Calculated properties

LiNbSO6 in R3 | GGA-PBEsol | effective mass of electrons 0.94 m_e
MgAgSn2 in P4/mmm | DFT-LDA | density of electronic states g(E) within roughly 0.2 eV on either side of the Fermi level 0.368 states/eV per atom | mean magnitude of the group velocity on the Fermi surface 10.16 10⁵ m/s
triclinic Se₄I₄BrCl₃ in P1 | rVV10 | directionally averaged hole effective mass (harmonic mean) 0.819 m_e | shear modulus (VRH average) 3.82 GPa | isotropic Young's modulus in the Voigt–Reuss–Hill (VRH) scheme 10.29 GPa | maximum phonon frequency at Γ (simulation cell) 318.4 cm-1 | excess enthalpy over a mechanical mixture of P1 SeICl and P1 SeIBr 0.931 meV/atom | Poisson's ratio from the Hill-averaged bulk and shear moduli 0.345
rhombohedral LuLaS₂ in R3m | GGA-PBEsol | cell volume per atom 21.8 Å3/atom
SnSi5C6 in P3m1 | PET-OMat-S+D3(BJ) (machine-learned potential) | cell volume per atom 11.2 Å3/atom
chalcopyrite InCuS₂ in I4̄2d | r²SCAN | lowest optical phonon frequency at Γ (imaginary shown as negative) 70.22 cm-1
hexagonal AlNb₄TiC₂ in P6̄m2 | GGA-PBEsol | density of electronic states g(E) within roughly 0.2 eV on either side of the Fermi level 0.804 states/eV per atom
cubic Lu₂BaS₄ in Fd3̄m | GGA-PBEsol (remark: without LO-TO splitting) | maximum zone-center phonon frequency (no LO-TO splitting) 326 cm-1
MgZn2In2Se6 in P1 | GGA-PBEsol | bulk elastic modulus 38 GPa
cubic SnO in P2₁3 | GGA-PBEsol | calculated band gap 1.97 eV [lab value: SnO (P4/nmm): band gap 0.7 eV]
InTiGa2 in P4/mmm | HSE | density of electronic states g(E) within roughly 0.2 eV on either side of the Fermi level 0.502 states/eV per atom | mean magnitude of the group velocity on the Fermi surface 6.065 10⁵ m/s
CuAl2Se3Cl in Cm | r²SCAN (remark: without LO-TO splitting) | maximum zone-center phonon frequency (no LO-TO splitting) 471 cm-1